Li₂Sr (Fd-3m); DFT (PBEsol); density of states within about 0.4 eV of the Fermi level 0.794 states/eV per atom
GaAl4P5 (Cm); PW91; theoretical widest gap near the Fermi level 1.553 eV; theoretical gap between filled and empty levels 1.553 eV
ordered Ga₀.₂₅Al₀.₇₅P₀.₂₅Sb₀.₇₅ (Cm), (010) face, 10.6 Å film; r2SCAN meta-GGA; ionization potential 5.11 eV
ordered W₀.₅Mo₀.₅S₁.₂₅Se₀.₇₅ (Pm); r2SCAN+rVV10 (remark: doubtful: it includes the strain energy of another functional's geometry); formation energy -0.88 eV per atom
Ta (Im-3m), Mo substituting for Ta, 6.25% Mo; DFT (PBE); lattice constant a 3.310 Å; mean distance from the doped site to its 8 nearest neighbours 2.829 Å; change in volume per atom -0.719 %
CoNi₃ (P6₃/mmc); WC; density of states within about 0.2 eV of the Fermi level 1.512 states/eV per atom; spin polarisation near the Fermi level -78.35 %; largest spin moment on one atom 1.769 μB [measured: CoNi3 (alloy, Fm-3m): ordered moment = 1.9 μB (for Co, neutron diffuse scattering)]
Pd4SiGe3 (R3); PW91 (remark: doubtful: the average over energy may be far from the value at the Fermi level itself, and can even change the other way); density of states within about 0.4 eV of the Fermi level 0.367 states/eV per atom
Hg₂ZnS₂Se (P3m1); DFT (PBE); lattice constant a 4.157 Å; lattice constant c 10.35 Å; density 6.533 g/cm³; mean distance to the nearest neighbour 2.519 Å; shortest distance between two atoms 2.476 Å
Zr₅CN₄ (I4/mmm), (110) face, 4.6 Å film; DFT-LDA; density of states within about 0.2 eV of the Fermi level 0.494 states/eV per atom
Ga₆Se₃Te₂S, neutral Se-site vacancy (V(Se)) (site 2 of 2) in a sheet, 36-atom cell; WC (remark: doubtful); electron affinity 4.60 eV
SnSi2Ge3 (P3m1), As substituting for Ge (next to 4 Si), 1 in 12; DFT (PBEsol); density of states within about 0.4 eV of the Fermi level 0.165 states/eV per atom
ZrSnO₄ (Pmma); AM05; theoretical band gap 2.99 eV
MgCdS2 (R3m), (11-20) surface, 8.1 Å film; DFT (PBEsol); surface energy 0.52 J/m²
ordered Mg₀.₈₇₅Zn₀.₁₂₅ (P-6m2); PW91 (remark: doubtful: it includes the strain energy of another functional's geometry); energy of mixing from Mg and Zn in the P63/mmc structure -7.832 meV/atom
ordered Mg₀.₅Zn₀.₅Cl₂ (C2/m), two-dimensional (2D) nanosheet, 2 layers; PBE0@PBE; ionization potential 9.35 eV
In₂GaSe₂S (Cm), two-dimensional (2D) nanosheet, 2 layers; HSE06@PBE; theoretical smallest direct gap 1.806 eV